Calculated properties

When TlPaS3 [R-3] is calculated with r²SCAN, the r2SCAN band gap without spin-orbit coupling is 1.20 eV.
When tetragonal AgHg2AlTe4 [I-42m, #121] is calculated with r²SCAN+rVV10 shifted to the HSE06 gap, the theoretical onset energy in excess of the band gap Eg is 0.05 eV, the energy at which direct absorption first reaches 10 per micrometre is 2.03 eV, the direct absorption coefficient at 589 nm is 12 per μm and the ideal PCE at 0.5 μm absorber thickness (direct transitions only) is 29.3 %.
We ran r²SCAN+U on TmFe2O4 [C2/m] and found that its number of 5d electrons per thulium atom in filled states is 1.2, its Tm 5d-band center vs. EF (occupied states) is -5.21 eV, its number of 3d electrons per iron atom in filled states is 5.9, its Fe 3d-band center vs. EF (occupied states) is -6.03 eV, its number of 2p electrons per oxygen atom in filled states is 5.1 and its O 2p-band center vs. EF (occupied states) is -4.82 eV.
We ran r²SCAN on monoclinic Ca8RhAu2 [C2/m, #12] and found that its enthalpy of formation is -0.40 eV/atom.
We ran r²SCAN + SOC on monoclinic AgMoO3F [P21/m, #11] and found that its spin-orbit-induced spin splitting in the valence band is 0.00 meV, its valence-band spin-splitting coefficient α is 0.00 eV Å, its conduction band spin-splitting energy is 0.00 meV and its coefficient α of the linear-in-k spin splitting in the conduction band is 0.00 eV Å.
When Cr3B4 [Immm] is calculated with r²SCAN, the partial DOS of Cr 3d states at EF per eV and Cr atom is 0.87 and the partial DOS of B 2p states at EF per eV and B atom is 0.092.
We ran r²SCAN+rVV10 on C11H11N3O2S [P-1] and found that its G-modulus is 4.3 GPa, its E-modulus is 11.5 GPa, its Poisson's coefficient ν is 0.35, its crystallographic density Dx is 1.54 g/cm³, its K is 11.9 GPa and its elastic anisotropy index Aᵁ is 3.4.
We ran HSE on trigonal Mg2Ga2SeS4 [P-3m1, #164] and found that its theoretical smallest direct band-gap energy Eg,dir is 1.34 eV, its theoretical band gap including spin-orbit coupling is 1.20 eV and its theoretical direct band gap with SOC is 1.20 eV.
We ran r²SCAN on orthorhombic MgNi2P [Pnma, #62] and found that its partial DOS of Ni 3d states at EF per eV and Ni atom is 0.42 and its partial DOS of P 3p states at EF per eV and P atom is 0.30.
When tetragonal manganese borohydride [I41/acd, #142] is calculated with r²SCAN, the average volume per atom is 8.1 Å³/atom. In the lab, it shows a volume of 8.51 Å³/atom (295 K, diffraction).
We ran r²SCAN + SOC on trigonal TlAgTiBr6 [P312, #149] and found that its spin-orbit-induced spin splitting in the valence band is 95 meV, its conduction band spin-splitting energy is 0.00 meV and its coefficient α of the linear-in-k spin splitting in the conduction band is 0.08 eV Å.
When tetragonal NaMn2AcF8 [I-4, #82] is calculated with r²SCAN+U, the magnetic moment is 0.00 μB per atom.